Within r²SCAN+rVV10, monoclinic As2O3 in C2 is found to have a V/N of 16 Å3/atom. When As2O3 (P21/c) is measured, the volume is 15.30 Å³/atom (diffraction).
Sc6Sn2BiTe3 in C2/m was studied in r²SCAN+rVV10, where its d_NN(Sc–Sn) equals 2.86 angstrom, its d_NN(Sc–Bi) equals 2.94 angstrom and its d_NN(Sc–Te) equals 2.96 angstrom.
Within r2SCAN, rhombohedral AuBi8Ni3 in R-3 is found to have a real part ε_1 of the complex permittivity for 633 nm light of -13 and an absorptive part ε_2 of the complex permittivity for 633 nm light of 30.
Within r²SCAN+rVV10, monoclinic C13H17Cl2NO in P2_1 is found to have a ΔH_f of -0.2 eV atom⁻¹.
Within r2SCAN, orthorhombic Pd3S in Cmcm is found to have a σ_abs/V for a small spherical nanoparticle in water at λ = 400–700 nm of 21 μm²/μm³ and a σ_abs/V for a small spherical nanoparticle in water at λ = 700–1350 nm of 5.0 μm²/μm³.
Within r2SCAN, tetragonal Ge2Ta in P4/nmm is found to have a Drude plasma energy ħΩ_p of 4.28 eV, a root-mean-square Fermi velocity of 5.94 ×10⁵ m/s, a bulk resistivity × electron mean free path of 16.6 ×10⁻¹⁶ Ω m², a smallest intraband plasma frequency of 2.37 eV, a maximum Drude plasma frequency of 4.96 eV and a figure of merit ρλ along the optimal transport axis of 12.2 ×10⁻¹⁶ Ω m².
Within r²SCAN+rVV10, K2HgBr2F2 in I4/mmm is found to have a V/N of 24 Å3/atom.
La4GaTeSe2 in P2/m was studied in r²SCAN+rVV10, where its elastic modulus c11 equals 102 GPa, its elastic modulus c12 equals 38.4 GPa, its elastic modulus c13 equals 45.7 GPa, its elastic modulus c22 equals 92.3 GPa, its elastic modulus c23 equals 55.9 GPa and its elastic modulus c33 equals 90.3 GPa.